| Formula | Space group | System | Method | Remark | Result | measured |
|---|---|---|---|---|---|---|
| cubic cesium germanium iodide | Pm-3m | - | vdW-DF | - | volume 46.2 Å³ per atom | CsGeI3 (R3m): volume = 42.79 Å³/atom (293 K, diffraction) |
| Pb2ZrSnO6 | R3m | - | r2SCAN meta-GGA | - | theoretical band gap 3.50 eV | - |
| GaSiGe2 | P1 | P1 configuration, 62% heteroatomic pairs | MS2 | doubtful: it includes the strain energy of another functional's geometry | energy relative to the P2 order -6.274 meV/atom | - |
| GeSi2N4 | Imma | - | DFT (PBE) | - | volume 9.0 Å³ per atom | - |
| K5PH2 | P4/mmm | - | PBE+D3 | - | theoretical band gap 0.59 eV | - |
| MgZn2O3 | P3m1 | - | PBEsol+D3 | - | mean electron effective mass 0.20 electron masses | - |
| 1T-niobium diselenide | - | (0001) biaxial strain, ε = -1% | GFN1-xTB (tight binding) | - | density of states within about 0.2 eV of the Fermi level 1.181 states/eV per atom; mean Fermi velocity 2.181 10⁵ m/s; energy relative to the unstrained cell 0.767 meV/atom; mean in-plane stress, positive in tension -0.913 GPa | - |
| MgSnN2 | P-6m2 | - | MACE-MPA-0 (machine-learned potential) | - | elastic constant C44 95.55 GPa | - |
| WMo3S8 | P-6m2 | +1.5% uniaxial strain along [11-20] | optB88-vdW | - | hole mass (harmonic mean over directions) 0.699 m_e | - |
| pyrite-type nickel disulfide | Pa-3 | (001) biaxial strain, ε = -1% | DFT-LDA | - | theoretical band gap 0.00 eV | unstrained NiS2 (cubic pyrite, Pa-3): band gap = 0.3 eV (300 K, optical studies) |
| InLi7O4 | Pmmm | - | DFT (PBEsol) | - | formation energy -1.44 eV per atom | - |
| La2IrAuSi2 | Imm2 | ε = +3% along [100], all other strain components zero | PET-OMAD-S (machine-learned potential) | - | energy relative to the unstrained cell 7.833 meV/atom; uniaxial stress, positive in tension 3.794 GPa | - |
| 3C-SiC | F-43m | - | PW91 | - | hole mass (harmonic mean over directions) 0.491 m_e | hole mass = 0.45 m_e (3C) |
| kyawthuite (bismuth antimonate) | - | +2.4% [010]/[001] shear strain | HSE06@PBE | - | theoretical band gap 4.15 eV | - |
| CaCo2P2 | I4/mmm | at the lattice parameters of LaCo2P2 | DFT (PBE) | - | mean distance to the nearest neighbour 2.403 Å; mean distance from the Ca site to its 22 nearest neighbours 3.413 Å | - |
| Au3Cu3In2Sn | P3m1 | - | SevenNet-0 (machine-learned potential) | doubtful: it relaxed to a cell whose proportions differ from the given one's by over 8% | bulk modulus 69 GPa | - |
| YNi5 | P6/mmm | +3% (0001) biaxial strain, out-of-plane dimension fixed | DFT (PBEsol) | - | mean distance to the nearest neighbour 2.491 Å; shortest distance from Y to its first shell of neighbours 2.860 Å; longest distance from Y to its first shell of neighbours 3.151 Å | - |
| MgSrO4 | I422 | - | r2SCAN meta-GGA | - | hole mass (harmonic mean over directions) 1.418 m_e | - |
| V2MnNi | P4/mmm | - | r2SCAN meta-GGA | - | density of states within about 0.2 eV of the Fermi level 1.222 states/eV per atom; mean Fermi velocity 2.454 10⁵ m/s | - |
| B3 aluminum phosphide | - | - | DFT-LDA | - | lattice constant a 5.443 Å; density 2.388 g/cm³; mean distance to the nearest neighbour 2.357 Å; shortest distance from Al to its first shell of neighbours 2.357 Å; longest distance from Al to its first shell of neighbours 2.357 Å | a = 5.467 Å, density = 2.4 g/cm³ (cubic, 300 K) |
| ordered PbHf0.5Ti0.5O3 | Pmm2 | - | r2SCAN+rVV10 | without LO-TO splitting | highest zone-center phonon frequency 737 cm⁻¹ | - |
| alpha-manganese telluride | P6_3/mmc | -3% (0001) biaxial strain, out-of-plane dimension fixed | SevenNet-l3i5 (machine-learned potential) | doubtful: it relaxed to a cell whose proportions differ from the given one's by over 8% | energy relative to the unstrained cell 16.87 meV/atom; mean in-plane stress, positive in tension -4.151 GPa | - |
| SrCaNCl | R3m | (0001) biaxial strain, ε = +3.6% | DFT (PBEsol) | - | volume 21.5 Å³ per atom | - |
| GeSe2 | - | sheet | DFT (PBEsol) | - | work function 5.55 eV | - |
| MgHfTa2O8 | P2 | - | MACE-MPA-0 (machine-learned potential) | - | volume 11.9 Å³ per atom | - |
| AgAlO2 | P63/mmc | +1.5% biaxial strain in the (0001) plane | PBEsol+D3(BJ) | - | theoretical smallest direct gap 2.683 eV | - |
| InB3P4 | R3m | - | rVV10 | - | density of states within about 0.2 eV of the Fermi level 0.199 states/eV per atom | - |
| NaLiCrO4 | Cmcm | +6.75% shear strain between [001] and [100] | DFT (PBE) | - | theoretical band gap 2.62 eV | - |
| Na2CaSnO4 | C2/m | (010) biaxial strain, ε = +1.6% | DFT (PBEsol) | - | theoretical smallest direct gap 1.953 eV | - |
| orthorhombic nickel monosilicide | Pnma | (001) biaxial strain, ε = -2% | DFT (PBE) | - | lattice constant a 5.087 Å; lattice constant b 3.290 Å; lattice constant c 5.747 Å; density 5.991 g/cm³; mean distance to the nearest neighbour 2.276 Å; shortest distance from Si to its first shell of neighbours 2.276 Å | NiSi (Pnma): a = 5.18, b = 3.34, c = 5.62 Å (diffraction, on the paper's own axes); unstrained NiSi (Pnma): density = 5.927 g/cm³ (X-ray) |
| L12 Pt3Sn | Pm-3m | - | DFT (PBEsol) | - | volume 16.0 Å³ per atom | volume = 16.00 Å³/atom (diffraction) |
| ordered Mg0.5Zn0.5Se | Cm | - | LAK | - | theoretical smallest direct gap 3.042 eV | - |